{"formula": "ilmenite nickel titanium oxide", "case": "+2.4% (0001) biaxial strain, out-of-plane dimension fixed", "xc": "DFT-PBE", "largest spin moment on one atom [μB]": 1.543, "energy relative to the unstrained cell [meV/atom]": 15.77, "mean in-plane stress, positive in tension [GPa]": 10.11, "measured": "unstrained NiTiO3 (ilmenite, R-3): ordered moment 2.25 μB (for Ni)"}
{"formula": "tetragonal AgAu2", "sg": "I4/mmm, no. 139", "xc": "DFT-PBEsol", "calculated band gap [eV]": 0.00}
{"formula": "trigonal CdHgMgSe3", "sg": "P3m1, no. 156", "xc": "DFT-r2SCAN", "elastic Debye temperature [K]": 181.5}
{"formula": "cubic Au3Cu", "sg": "Pm-3m, no. 221", "case": "ε_[001] = +1%, uniaxial", "xc": "r2SCAN+D4", "remark": "doubtful", "density of states within about 0.2 eV of the Fermi level [states/eV per atom]": 0.315}
{"formula": "NaPt3C", "sg": "P6/mmm", "xc": "DFT-PBEsol", "remark": "doubtful: it includes the strain energy of another functional's geometry", "formation energy [eV/atom]": 0.07}
{"formula": "B1 vanadium monocarbide", "case": "at 3 GPa", "xc": "revTPSS", "volume [Å³/atom]": 8.8, "measured": "VC (Fm-3m) at ambient pressure: volume 9.14 Å³/atom (diffraction)"}
{"formula": "TaTe4W", "case": "isolated sheet, strained +1.5% along both in-plane axes", "xc": "DFT-PBE", "calculated band gap [eV]": 0.00}
{"formula": "cubic LaNaO6Zr2", "sg": "Fm-3m, no. 225", "xc": "MACE-MPA-0 (machine-learned potential)", "energy relative to the P4/mmm structure [meV/atom]": 96.97}